Simulation summary

| Formula | System | Method | Volume [Å³ per atom] | experiment |
|---|---|---|---|---|
| 3R-TaS₂ | biaxially strained by +0.5% in the (0001) plane | rev-vdW-DF2 | 19.5 | unstrained TaS2 (Fmm2): volume 35.06 Å³/atom (diffraction) |